Calculated properties

clinopyroxene MgGeO3 [C2/c] by r2SCAN, quasi-harmonic to first order -> thermal expansion coefficient along the c axis at 300 K calculated with r2SCAN 5.9 10⁻⁶/K [lab value: MgGeO3 (R-3): linear thermal expansion coefficient 7.77 10⁻⁶/K (333 K, X-ray powder diffraction)]
ordered Mg₂Ge₀.₅Si₀.₅ [R3̄m] by r2SCAN, quasi-harmonic to first order -> thermal expansion coefficient along the c axis at 300 K calculated with r2SCAN 14.5 10⁻⁶/K
zinc-blende GaP [F-43m] by r2SCAN, quasi-harmonic to first order -> thermal expansion coefficient along the c axis at 300 K calculated with r2SCAN 5.2 10⁻⁶/K [lab value: linear thermal expansion coefficient 5.3 10⁻⁶/K (zincblende, single crystal, 300 K, n-type, 1-8e16 cm-3)]